orthorhombic Cd$_3$ZnBe$_4$S$_2$Te$_6$ (space group Fmm2); r²SCAN; average volume per atom 25.3 Å^3/atom
W2Mo3S6Se4 (space group Cm), sheet, 1 layer; HISS+SOC; VBM depth below vacuum 5.96 eV
LaYAu4 (space group P4/mmm), (101) surface, 10.4 Å film; GGA-PBEsol; surface energy σ 1.25 J m-2
Zr2N2Te (space group P63/mmc), (11-20) surface, 7.3 Å film; r²SCAN; conduction band minimum below the vacuum level 4.44 eV
tetragonal Pd$_3$Mn$_2$ (space group I4/mmm); MACE-MPA-0 (machine-learned potential) (remark: not the ground state); minimum optical phonon frequency ω$_{min}$ at the Γ point (imaginary modes negative) 100.3 cm-1
monoclinic Hg$_2$CdSTe$_2$ (space group C2), neutral vacant Te site, 24-atom supercell; vdW-DF2; calculated largest energy gap near the Fermi level 1.319 eV; calculated gap between the highest occupied and lowest unoccupied levels 1.319 eV
trigonal HgTe (space group P3$_2$21), vanadium at the Hg position, 1/12 substitution; r²SCAN; unit cell dimension a 4.532 Å; lattice constant c 10.54 Å; avg. dopant–NN distance (2 neighbors) 2.791 Å; relative change in mean atomic volume -2.767 %
orthorhombic CdLaMg (space group Cmcm); TM; formation energy from the elements -0.20 eV atom⁻¹
trigonal Pb$_2$KRbAs$_2$ (space group P3m1), neutral Li in an interstitial position, relative to the pure elements, supercell of 24 atoms; GGA-PBEsol (remark: doubtful); ΔE$_f$ 0.13 eV
monoclinic Sn$_3$O$_4$ (space group P2$_1$/c); GW (G₀W₀@PBE); calculated largest energy gap near the Fermi level 2.798 eV; calculated gap between the highest occupied and lowest unoccupied levels 2.798 eV [experimental value: Sn3O4 (P21/c): band gap 2.46 eV (powder, nanostructure, UV-vis diffuse reflectance)]
trigonal NaKPH (space group P3m1); MACE-MPA-0 (machine-learned potential); G$_H$ 9.15 GPa; E$_{VRH}$ 23.83 GPa; elastic stiffness constant C$_{11}$ 49.21 GPa; elastic stiffness constant C$_{12}$ 24.81 GPa; elastic stiffness constant C$_{13}$ 6.85 GPa; elastic stiffness constant C$_{33}$ 24.31 GPa
orthorhombic PdNbSi (space group Pnma), Co at the Pd position, 1/8 substitution; vdW-DF2 (remark: doubtful: it includes the strain energy of another functional's geometry); ΔE$_{sub}$ -0.14 eV
cubic Ra$_2$Si(110) surface (space group Fm$\bar{3}$m), 11.4 Å thick film; HSE12s; VBM depth below vacuum 2.45 eV
NpCo2Si2 (space group I4/mmm), Al substituting for Co, 25% Al; GGA-PBEsol (remark: not the ground state); unit cell dimension a 3.822 Å; lattice constant c 10.00 Å; avg. dopant–NN distance (4 neighbors) 2.407 Å; relative change in mean atomic volume 3.774 %
trigonal Pt$_2$RhRu$_5$(11$\bar{2}$0) surface (space group P3m1), 4.1 Å thick film; r²SCAN; density of electronic states g(E) within roughly 0.2 eV on either side of the Fermi level 1.569 states/eV per atom
monoclinic AlGa$_2$Sb$_3$ (space group Cm), neutral vacant Ga site, relative to the pure elements, supercell of 36 atoms; AM05 (remark: doubtful: it includes the strain energy of another functional's geometry); ΔE$_f$ 2.10 eV
tetragonal MoW$_5$(110) surface (space group P4/mmm), 8.9 Å thick film; GGA-PBEsol; surface energy σ 3.51 J m-2
triclinic TiMgO$_3$ (space group P$\bar{1}$); MACE-MPA-0 (machine-learned potential); bulk modulus 78 GPa [experimental value: TiMgO3 (R-3): bulk modulus 161 GPa (single crystal, high-pressure single-crystal X-ray diffraction)]
cubic Al$_2$Np (space group Fd$\bar{3}$m); PBEsol+SOC; density of electronic states g(E) within roughly 0.4 eV on either side of the Fermi level 1.786 states/eV per atom; maximum spin magnetic moment on a single atom 3.354 Bohr magnetons; magnitude of the largest atomic orbital magnetic moment 2.674 Bohr magnetons [experimental value: ordered moment 1.5 μB (cubic Laves phase (MgCu2 type), for Np, neutron diffraction or Mössbauer)]
tetragonal CuHfGe$_2$ (space group P4/nmm); DFT-LDA (remark: doubtful: it includes the strain energy of another functional's geometry); formation energy from the elements -0.48 eV atom⁻¹
monoclinic Y$_4$SbBi$_3$ (space group P2/c); r²SCAN; unit cell dimension a 7.708 Å; b 8.903 Å; lattice constant c 7.707 Å
hexagonal ScAs (space group P6$_3$/mmc), neutral vacant Sc site, in the scandium-rich limit, using a cell of 32 atoms; PET-OMat-S (machine-learned potential); ΔE$_f$ 4.92 eV
EuCl2 (space group Pnma); GGA-PBEsol; unit cell dimension a 7.362 Å; b 4.401 Å; lattice constant c 8.831 Å [experimental value: a = 7.526 Å (powder XRD, on the paper's own axes)]
monoclinic GeAsSe (space group C2/m), two-dimensional crystal, 5 monolayers; HISS; VBM depth below vacuum 5.47 eV
tetragonal Sn$_2$Pd$_9$Fe (space group P4/mmm), neutral vacant Pd site (site 3 of 4), relative to the pure elements, supercell of 24 atoms; r²SCAN (remark: doubtful: it includes the strain energy of another functional's geometry); ΔE$_f$ 1.00 eV
tetragonal Au$_4$PtY$_5$(110) surface (space group P4/mmm), 10.0 Å thick film; HSE; calculated E$_{gap}$ 0.00 eV
trigonal SnVMo$_2$S$_8$ (space group P3m1), neutral vacant Mo site (site 2 of 2), relative to the pure elements, supercell of 36 atoms; r2SCAN+rVV10; ΔE$_f$ 6.02 eV
tetragonal AuPd$_{14}$Zr (space group P4/mmm), neutral vacant Pd site (site 5 of 5), relative to the pure elements, supercell of 32 atoms; r²SCAN; ΔE$_f$ 1.38 eV
D019 SnMn$_3$, Zn at the Sn position, 1/6 substitution; HISS; density of electronic states g(E) within roughly 0.4 eV on either side of the Fermi level 0.417 states/eV per atom; spin polarization around the Fermi energy -55.48 %; net μ$_{spin}$ per cell 75.51 Bohr magnetons; maximum spin magnetic moment on a single atom 4.307 Bohr magnetons
hexagonal AlNiPdHf (space group P$\bar{6}$m2), neutral antisite Ni on the Hf sublattice (14-fold site), relative to the pure elements, supercell of 32 atoms; r²SCAN; ΔE$_f$ 2.78 eV
tetragonal PtFeSc$_2$(110) surface (space group P4/mmm), 9.0 Å thick film; HSE; density of electronic states g(E) within roughly 0.2 eV on either side of the Fermi level 0.379 states/eV per atom; spin polarization around the Fermi energy 35.26 %; maximum spin magnetic moment on a single atom 3.188 Bohr magnetons
orthorhombic GeSSe (space group Pccm); mBJ; CBM effective mass 0.66 mₑ